Compound, Symmetry, Case, Theory, Remark, Result, experiment
Cs₃PtGe₄ (cesium platinum germanide), #59, -, r2SCAN+rVV10, -, "spin polarisation of the current, negative for the minority spin 0.0 %; root-mean-square Fermi velocity 7.63 10⁵ m/s; lowest plasma frequency of any direction 0.22 eV; resistivity times mean free path 48.8 10⁻¹⁶ Ω m²; resistivity times mean free path, along the best axis 18.3 10⁻¹⁶ Ω m²; highest plasma frequency 4.71 eV", -
LiLa3O, Pm-3m, no spin, DFT (r2SCAN), -, density 5.48 g/cm³; cohesive energy 4.39 eV/atom; states at Fermi level 0.978 per eV per atom, -
Cs₂PtHgCd intermetallic, #71, -, DFT (PBEsol), -, phonon-limited resistivity at 300 K along the best direction 17.60 μΩ cm; ratio of the highest to the lowest resistivity by direction 3.63; phonon-limited resistivity at 77 K by Ziman's formula 5.58 μΩ cm; rise of the phonon-limited resistivity with temperature at 300 K 0.34 % per K; Drude lifetime of the electrons at 300 K 11.9 fs; plasma energy in PBEsol 4.20 eV, -
Nd2Sb, I4/mmm, -, r2SCAN+rVV10, -, volume 30.4 Å³/atom, "volume = 29.85 Å³/atom (298 K, diffraction)"
Ca2YOF5, P3m1, -, DFT (r2SCAN), -, "highest zone-centre line's slope with pressure 4.43 cm⁻¹ per GPa; highest zone-centre line's Grüneisen parameter 1.02; slope with pressure of the highest Raman-active line 4.43 cm⁻¹ per GPa; least Grüneisen parameter of a zone-centre line above 50 cm⁻¹ 0.54; bulk modulus under hydrostatic pressure 108 GPa; highest vibration at Γ, without the longitudinal shift 469 cm⁻¹", -
Ba₂LaO₆Sb, #148, -, hybrid DFT (HSE06), -, "electronic permittivity 3.84; lowest optical vibration at Γ 36 cm⁻¹; highest vibration at Γ, with the longitudinal shift 734 cm⁻¹", -
NaBiTi2O6, Pc, -, DFT (r2SCAN), without LO-TO splitting, highest zone-center phonon 845 cm-1, -
Ni2SbTe, P-6m2, -, DFT (r2SCAN), -, magnetic moment 0.00 μB/atom, -